- IrCo5 in P-62m, (10-10) surface, 3.8 Å film: GGA-PBEsol average distance from each atom to its closest neighbor 2.364 Å, film thickness t from the outermost nuclear positions 2.360 Å, shortest nearest-neighbor distance 2.325 Å
- (101̄1)-oriented Ti₄C surface in R3̄m, rhombohedral, 10.3 Å thick film: HSE D(E) averaged from about 0.2 eV below to about 0.2 eV above EF 0.612 states/eV per atom
- nickel phosphorus triselenide in C2/m, monoclinic, two-dimensional crystal, 2 layers thick: r2SCAN+rVV10 (remark: not the ground state) cleavage energy Ecl 0.3 J m⁻²
- praseodymium chromate(V) in I4₁/amd, tetragonal, (110) surface, 7.7 Å thick film: SOGGA (remark: doubtful: the cell may not be fully relaxed) electron work function 4.5 eV
- HfIrCuAl in F4̄3m, cubic: GGA-PBEsol D(E) averaged from about 0.4 eV below to about 0.4 eV above EF 0.553 states/eV per atom
- K₄MgCdSn₂ in P6̄m2, hexagonal: PET-MAD-S 1.6 (machine-learned potential) bulk modulus B 14 GPa
- TlInCdGeSe₄ in I222, orthorhombic: HSE (remark: doubtful: the cell and its end members may not have kept one structure) Tl₂CdGeSe₄–In₂CdGeSe₄ mixing energy (I4̄2m endmembers as reference) 1.048 meV/atom
- CaRuGa2 in Pnma: r2SCAN-L (remark: doubtful: it includes the strain energy of another functional's geometry) ΔHf -0.5 eV atom⁻¹
- (0001)-oriented SrAg₂S₂ surface in P3̄m1, trigonal, 13.8 Å thick film: GGA-PBEsol electron affinity χ 3.9 eV
- (100)-oriented CrAsTe surface in Pca2₁, orthorhombic, 12.6 Å thick film: HSE magnetization M 1.0 μB per atom
- (010)-oriented CdHg₄SSe₄ surface in Imm2, orthorhombic, 4.3 Å thick film: GGA-PBEsol surface energy per unit area 0.2 J m⁻²
- (100)-oriented Ba₂SnBi₂ surface in Cmc2₁, orthorhombic, 7.0 Å thick film: r²SCAN theoretical VBM–CBM gap 0.3 eV
- BaPb₃O₄ in Pm, monoclinic: rev-vdW-DF2 (remark: doubtful: the cell and its end members may not have kept one structure) PbO–BaO mixing energy (Pbcm endmembers as reference) -34.53 meV/atom
- tetragonal barium molybdate, Lu_Mo, 1 out of 4: r²SCAN substitution energy 5.0 eV
- (100)-oriented CaNiAsN surface in P4/nmm, tetragonal, 5.5 Å thick film: r²SCAN electron work function 3.2 eV
- TiMo₃S₂Se₆ in Cm, monoclinic, Cl_S (next to 1 Mo and 2 Ti), 1 out of 4: GFN1-xTB (tight binding) (remark: doubtful: it relaxed to a cell whose proportions differ from the given one's by over 8%) D(E) averaged from about 0.4 eV below to about 0.4 eV above EF 0.427 states/eV per atom
- PdCu2Se4 in Imma, neutral Se vacancy (next to 3 Cu and 1 Pd), 28-atom cell: MS-B86bl D(E) averaged from about 0.4 eV below to about 0.4 eV above EF 0.583 states/eV per atom
- MgCdZn₂Te₄ in R3m, rhombohedral, neutral V_Te (next to 3 Mg and 1 Zn), calculated in a cell of 32 atoms: HISS theoretical largest spacing between adjacent energy levels near the Fermi level 1.721 eV, theoretical highest occupied to lowest unoccupied eigenvalue gap 1.721 eV
- Ti₁₃Ni₂ in P1̄, triclinic: HSE D(E) averaged from about 0.4 eV below to about 0.4 eV above EF 0.686 states/eV per atom
- molybdenum(VI) oxide in P1, triclinic: AM05 theoretical largest spacing between adjacent energy levels near the Fermi level 1.477 eV, theoretical highest occupied to lowest unoccupied eigenvalue gap 1.477 eV [experimental value: MoO3 (orthorhombic alpha-MoO3, Pnma): band gap 3.2 eV]
- Hg₂ZnCd₃S₂Se₄ in P1, triclinic: PET-OMat-S+D3(BJ) (machine-learned potential) volume 27 Å³ per atom
- Cs2TeCl4Br2 in I4/mmm, (100) surface, 15.1 Å film: LDA valence band maximum below the vacuum level 6.5 eV
- MgZnTe2 in Pna21, (010) surface, 8.9 Å film: LDA valence band maximum below the vacuum level 5.8 eV
- FrInO2 in I-42d, neutral In vacancy, 32-atom cell: DD-RSH-CAM (remark: doubtful) theoretical largest spacing between adjacent energy levels near the Fermi level 2.909 eV
- Pt₄CuAl₃ in Fmmm, orthorhombic: SG4 D(E) averaged from about 0.2 eV below to about 0.2 eV above EF 0.208 states/eV per atom
- K₂PdS₂ in Immm, orthorhombic, Ga_Pd, 1 out of 7: r²SCAN cell parameter a 3.622 Å, unit cell dimension b 7.181 Å, c lattice constant 9.371 Å, average of the 4 shortest interatomic distances from the doping site 2.353 Å, change in average atomic volume 0.832 %
- Pt₂Se₃Te in P2/m, monoclinic: HISS D(E) averaged from about 0.4 eV below to about 0.4 eV above EF 0.158 states/eV per atom
- C15 YbPt₂, neutral V_Pt, calculated in a cell of 24 atoms: r²SCAN mean outward relaxation of the nearest neighbours around the defect -0.043 Å, maximum host-atom displacement 0.043 Å
- Hf₂Pt₂S₃Se₅ in Cm, monoclinic: sX-LDA (remark: doubtful) electron effective mass 0.41 m_e
- (100)-oriented CdHg₄SeTe₄ surface in Imm2, orthorhombic, 9.1 Å thick film: r²SCAN electron affinity χ 4.4 eV
- Sc2Zr3N4 in P-3m1: r²SCAN D(E) averaged from about 0.4 eV below to about 0.4 eV above EF 0.337 states/eV per atom
- (100)-oriented SrRuSi₃ surface in I4mm, tetragonal, 8.4 Å thick film: r2SCAN+SOC D(E) averaged from about 0.2 eV below to about 0.2 eV above EF 0.499 states/eV per atom